Calculated properties

[PBE] lithium calcium orthosilicate (space group I-42m, tetragonal), pressure: 7.5 GPa: hole mass (harmonic mean over directions) = 1.775 m_e
[PBE] Ga5InN6 (space group P3m1), +0.5% biaxial strain in the (0001) plane: hole mass (harmonic mean over directions) = 0.484 m_e, energy relative to the unstrained cell = 0.648 meV/atom, mean in-plane stress, positive in tension = 1.686 GPa
[r2SCAN] W3S4Se2, freestanding sheet, in-plane εxx = εyy = -1.2%: hole mass (harmonic mean over directions) = 0.433 m_e, energy relative to the unstrained cell = 5.093 meV/atom, mean in-plane stress, positive in tension = -2.243 N/m
[PBEsol] Cs2NaAuCl6 (space group I4/mmm), -1.2% biaxial strain in the (110) plane (remark: doubtful): hole mass (harmonic mean over directions) = 2.134 m_e
[GFN1-xTB (tight binding)] WSSe, freestanding sheet, in-plane εxx = εyy = -2%: hole mass (harmonic mean over directions) = 0.810 m_e, energy relative to the unstrained cell = 10.02 meV/atom, mean in-plane stress, positive in tension = -2.790 N/m
[SCAN] CaCN2 (space group R-3m), +2.4% uniaxial strain along [11-20], other dimensions held: hole mass (harmonic mean over directions) = 0.883 m_e, energy relative to the unstrained cell = 2.771 meV/atom, uniaxial stress, positive in tension = 2.441 GPa
[PBE] CdZn2S3 (space group P3m1, trigonal), -3.6% axial strain in the [1-100] direction: hole mass (harmonic mean over directions) = 0.489 m_e, energy relative to the unstrained cell = 6.551 meV/atom, uniaxial stress, positive in tension = -2.505 GPa
[WC] Ga3AlN4 (space group P3m1), +1% biaxial strain in the (10-10) plane: hole mass (harmonic mean over directions) = 0.499 m_e
[PBE] SrCaTi2O6 (space group Cmcm, orthorhombic), (001) in-plane biaxial strain of +2%, no out-of-plane cell relaxation (remark: doubtful): hole mass (harmonic mean over directions) = 1.748 m_e
[PBEsol] Ga4Te2SeS (space group Cm, monoclinic): hole mass (harmonic mean over directions) = 0.236 m_e
[r2SCAN+rVV10] Sc2Ge2Te5 (space group P-3m1, trigonal), +1% (11-20) biaxial strain (remark: doubtful): hole mass (harmonic mean over directions) = 0.873 m_e
[r2SCAN+D3(BJ)] 3R-WS2 (space group R3m), -0.75% biaxial strain in the (0001) plane: hole mass (harmonic mean over directions) = 0.671 m_e, energy relative to the unstrained cell = 2.001 meV/atom, mean in-plane stress, positive in tension = -2.403 GPa [expt.: WS2 (single layer, P63/mmc): hole mass = 0.39 m_e (monolayer, film, 300 K, parabolic fit of ARPES bands)]
[PBE] CaCd2P2 (space group P-3m1, trigonal), pressure: 1.5 GPa: hole mass (harmonic mean over directions) = 0.181 m_e
[vdW-DF] YSc2AlN4 (space group I4/mmm): hole mass (harmonic mean over directions) = 0.384 m_e
[PBEsol] beta-trisilicon tetranitride (space group P6_3/m, hexagonal): hole mass (harmonic mean over directions) = 0.977 m_e
[PBE] ordered PbS0.5Se0.5 (space group Pmm2, orthorhombic) (remark: doubtful): hole mass (harmonic mean over directions) = 0.131 m_e